Computed values

Crystal; Symmetry; System; Functional; Remark; Result; expt.
SnHfO3; R-3; sheet, 2 layers; DFT (PBEsol); -; calculated lowest direct band-gap energy E_dir 3.313 eV; -
Cd2SSe; R-3m, rhombohedral; (11-20) facet, t_film = 7.9 Å; DFT (PBE); -; "⟨dNN⟩ 2.587 angstrom; slab thickness d between the centres of the outermost atoms 6.482 angstrom; shortest interatomic distance 2.546 angstrom"; -
HgCd2S2Se; P3m1; (11-20) surface, 6.3 Å film; DFT (PBEsol); -; electron affinity χ 4.30 eV; -
RuCo2NiSi8; P4/mmm; Ga substituting for Co, 1 in 4; DFT (LDA); doubtful: it includes the strain energy of another functional's geometry; substitution energy 2.55 eV; -
spinel Ni3O4; -; -; DFT (PBE); -; "a 8.135 angstrom; ρ_calc 5.925 g/cm³; ⟨dNN⟩ 1.921 angstrom; mean interatomic distance between nickel and its 4 nearest neighbouring atoms 1.938 angstrom"; -
Ge2N2O; Cmc21, orthorhombic; (010) facet, t_film = 5.8 Å; PET-OMat-S (machine-learned potential); -; γ_surf 1.46 J m-2; -
BN; P-6m2, hexagonal; -; DFT (LDA); -; calculated energy gap 4.20 eV; optical gap = 6.04 eV (deep-UV cryogenic micro-photoluminescence of the exciton)
Ni2GeSi; P21, monoclinic; -; MACE-MPA-0 (machine-learned potential); without LO-TO splitting; highest phonon wavenumber at q = 0 (without LO–TO splitting) 339 cm⁻¹; -
Mn3Ir; P63/mmc; (10-10) surface, 13.4 Å film; DFT (PBEsol); doubtful; work function φ 4.96 eV; -
InSb; -; thin film exposing the (110) face, ca. 9 Å thick, outermost antimony exchanged for arsenic; HSE06@PBE; -; calculated lowest direct band-gap energy E_dir 1.080 eV; -
ZrHfO4; Pmmn, orthorhombic; (100) facet, t_film = 5.4 Å; HSE06@PBE; -; electron affinity χ 1.65 eV; -
SnGe3O8; Immm; -; vdW-DF-cx; doubtful: it includes the strain energy of another functional's geometry; E_mix (ref. SnO2 and GeO2, both P42/mnm) 32.55 meV per atom; -
wurtzite CdTe; P63mc, hexagonal; (11-20) facet, t_film = 11.6 Å; DFT (PBE); -; γ_surf 0.17 J m-2; -
InScYN3; Imm2, orthorhombic; (010) facet, t_film = 7.0 Å; optB88-vdW; -; ionisation energy 4.14 eV; -
Cu2Pt; P-3m1, trigonal; (11-20) facet, t_film = 4.0 Å; LDA (VWN); doubtful: it includes the strain energy of another functional's geometry; γ_surf 2.33 J m-2; -
AlScN2; C2/m, monoclinic; -; WC; doubtful: it includes the strain energy of another functional's geometry; E_form -1.62 eV/atom; -
TaNb2C3; P2/m; -; DFT (PBEsol); -; "a 5.448 angstrom; unit-cell edge length b 3.143 angstrom; unit-cell parameter c 7.701 angstrom"; -
AlSc3YN5; R3m, rhombohedral; N_i^0 center, calculated in a cell of 30 atoms; AM05; doubtful; "net magnetic moment of the simulation cell (spin only) 0.043 μ_B; maximum local spin moment 0.014 μ_B"; -
In3AsSb2; Cm, monoclinic; Te_As center, 1/5 substitution; revPBE; doubtful; substitution energy -0.16 eV; -
WGe2; I4/mmm; (001) surface, 12.4 Å film; DFT (PBE); -; "⟨dNN⟩ 2.700 angstrom; slab thickness d between the centres of the outermost atoms 11.09 angstrom; shortest interatomic distance 2.682 angstrom"; -
B4P3N; -; nanosheet; GFN1-xTB (tight binding); doubtful: the cell and its end members may not have kept one structure; ΔE_mix vs. isostructural 2D BN and 2D BP 232.7 meV per atom; -
Ti4C3N; R-3m, rhombohedral; O_N center, 1/4 substitution; SevenNet-l3i5 (machine-learned potential); -; substitution energy -2.09 eV; -
CdPb2S2Se; P-3m1, trigonal; (10-10) facet, t_film = 14.2 Å; DFT (LDA); -; calculated energy gap 0.78 eV; -
IrAl; R-3m, rhombohedral; V_Al^0 center, 32-atom supercell, Al-rich conditions; PET-MAD-S 1.6 (machine-learned potential); -; defect formation energy 2.67 eV; -